DFT results

The (112̄0) face of LaYO₃ in P3m1, trigonal (7.6 Å film) was studied in LDA, where its VBM depth below vacuum equals 4.53 eV. The (010) surface of ScGaN2 in Pmmn (9.0 Å film) was studied in PBE, where its VBM depth below vacuum equals 4.18 eV. The (010) surface of Ta2O5 in Cmmm (6.5 Å film) was studied in HSE06@PBE, where its VBM depth below vacuum equals 6.83 eV. Within LDA, a two-dimensional (2D) nanosheet of BiSbTe₃ in Cm, monoclinic (1 layer) is found to have a VBM depth below vacuum of 5.11 eV. A two-dimensional (2D) nanosheet of Sc₃Sb₃SeS₂Te₆ was studied in r²SCAN (remark: doubtful), where its VBM depth below vacuum equals 4.21 eV. Within PBE+D4, the (110) face of chalcopyrite CuInSe₂ (4.2 Å film) is found to have a VBM depth below vacuum of 5.24 eV. Experimentally, CuInSe2 (I-42d) has an ionisation energy of 5.65 eV (single crystal, (011) face, photoelectron spectroscopy). Within PBEsol, the (001) face of ordered Hf₀.₅Zr₀.₅O₂ in P2₁, monoclinic (5.2 Å film) is found to have a VBM depth below vacuum of 3.87 eV. Within revTPSS, the (101̄1) face of Li₂SnN₂ in P3̄m1, trigonal (5.1 Å film) is found to have a VBM depth below vacuum of 3.75 eV. Within HSE06@PBE, a two-dimensional (2D) nanosheet of ordered In₀.₅Ga₀.₅Se in P6₃mc, hexagonal (3 layers) (remark: doubtful) is found to have a VBM depth below vacuum of 5.98 eV. The (110) face of MgO (22.5 Å film) was studied in PBE+D3(BJ), where its VBM depth below vacuum equals 4.66 eV. Experimentally, MgO (Fm-3m) has an ionisation energy of 6.7 eV (MIES). Within LDA, a two-dimensional (2D) nanosheet of ZrSe₃ in P2₁/m, monoclinic (1 layer) is found to have a VBM depth below vacuum of 5.44 eV. The (001) surface of CaSeO4 in I41/a (11.6 Å film) was studied in HSE06@PBE, where its VBM depth below vacuum equals 8.97 eV. A two-dimensional (2D) nanosheet of PbSnO₂ was studied in r²SCAN (remark: doubtful), where its VBM depth below vacuum equals 4.32 eV. The (100) face of Ba₂CaB₂O₆ in C2/m, monoclinic (8.4 Å film) was studied in PBEsol, where its VBM depth below vacuum equals 4.21 eV. Within RPBE, the (100) face of ordered Cd₀.₈Hg₀.₂Te in I4̄, tetragonal (20.5 Å film) is found to have a VBM depth below vacuum of 4.87 eV. The (010) surface of Rb2Cs2Se3S3 in Cm (11.9 Å film) was studied in PBE, where its VBM depth below vacuum equals 4.44 eV.